DFT results

We ran DFT-r2SCAN on Ba2PaAmO6 (space group R-3m, #166) and found that its conduction-band density-of-states effective mass is 6.1 m₀, its conduction-band effective DOS at 300 K is 3.8e+20 cm^-3, its gap to the next-higher conduction band in the same spin channel is 0.70 eV, its valence-band hole effective mass is 18 m₀, its hole DOS effective mass is 26 m₀ and its hole effective density of states (Nv) at 300 K is 3.4e+21 cm^-3.
We ran r²SCAN+rVV10 on BaGaAlTe4 (space group P4/nbm, #125) and found that its energy separation between the two highest valence bands is 0.00 eV.
When SrCoGe2 (space group Cmcm, #63) is calculated with DFT-r2SCAN, the average QTAIM charge of Sr is 1.36 e, the average QTAIM charge of Co is -0.33 e and the average QTAIM charge of Ge is -0.51 e.
When Mg2Hf2Pt3 (space group R-3m) is calculated with DFT-r2SCAN, the NN Hf–Pt separation is 2.71 Å and the NN Mg–Pt separation is 2.72 Å.
We ran DFT-r2SCAN on MoNi4Cu2 (space group Cmmm, #65) and found that its resistivity × MFP, worst axis is 17.0 ×10⁻¹⁶ Ω m² and its transport spin polarisation is -2 %.
When YMg7Ni5 (space group Imm2) is calculated with DFT-r2SCAN, the width of the hyperbolic frequency range is 0.00 eV and the avg. Im ε_inter for λ from 800 to 2500 nm is 42.
When chalcopyrite copper indium disulfide (space group I-42d, #122) is calculated with DFT-HSE06, the computed direct band gap is 1.20 eV and the computed band gap in the presence of spin-orbit coupling is 1.17 eV. As measured, it has a band gap of 1.55 eV (chalcopyrite, single crystal, optical absorption) and a band gap of 1.5 eV (tetragonal, direct).
We ran DFT-r2SCAN on YScPd4Zn2 (space group R-3m, #166) and found that its ε′(633 nm) is -3.3 and its imaginary dielectric function ε_2(633 nm) is 8.1.